DFT results

With PBE+D4, we obtain for Cd4Ca4As3PCl4 (P-6m2) an atomic volume of 28.2 A^3/atom.
Calculations on La₆GaAs (P4/mmm) with PET-OMat-S (machine-learned potential) yield an atomic volume of 29.3 A^3/atom.
Calculations on Na3Li3Sb2 (P3m1) with PBE yield an atomic volume of 24.9 A^3/atom.
Calculations on ordered SnS₀.₂₅Se₀.₂₅Te₀.₅ (P1̄) with MACE-MPA-0 (machine-learned potential) yield an atomic volume of 29.5 A^3/atom.
Calculations on GeSiN₂O (Cm) with SevenNet-l3i5+D3(BJ) (machine-learned potential) yield an atomic volume of 12.8 A^3/atom.
With PET-MAD-S 1.6 (machine-learned potential), we obtain for Sc₄AlInN₆ (Pmmn) an atomic volume of 11.1 A^3/atom.
With PET-MAD-S 1.6+D3(BJ) (machine-learned potential), we obtain for anti-CdCl2-type Cs2O (R-3m) (remark: doubtful: it relaxed to a cell whose proportions differ from the given one's by over 8%) an atomic volume of 31.9 A^3/atom. Experimentally, Cs2O (R-3m) has a volume of 33.10 Å³/atom (diffraction).
Calculations on ordered BiSbSe₁.₅Te₀.₅S (Pm) with PBE+D3(BJ) yield an atomic volume of 27.3 A^3/atom.
With LDA, we obtain for RbC8 (P6/mmm) an atomic volume of 12.7 A^3/atom.
With LDA, we obtain for MgV₂O₆ (C2/m) an atomic volume of 10.5 A^3/atom. In experiments on MgV2O6 (C2/m), the volume is 11.28 Å³/atom (diffraction).
Calculations on GaBP₂ (R3m) with PBE yield an atomic volume of 16.1 A^3/atom.
With PET-OMAD-S (machine-learned potential), we obtain for spinel Si₂GeN₄ an atomic volume of 8.8 A^3/atom.
Calculations on La₃YO₄I₄ (I4mm) with vdW-DF-cx yield an atomic volume of 25.1 A^3/atom.
With MACE-MPA-0+D3(BJ) (machine-learned potential), we obtain for ordered HfS₀.₅Se₁.₅ (Pm) an atomic volume of 23.3 A^3/atom.
With r2SCAN, we obtain for Ti₄N₄SO (Cm) an atomic volume of 16.7 A^3/atom.
Calculations on AgGaTe₂ (I4̄2d) with LDA yield an atomic volume of 29.2 A^3/atom. Experiment gives it a volume of 29.51 Å³/atom (diffraction).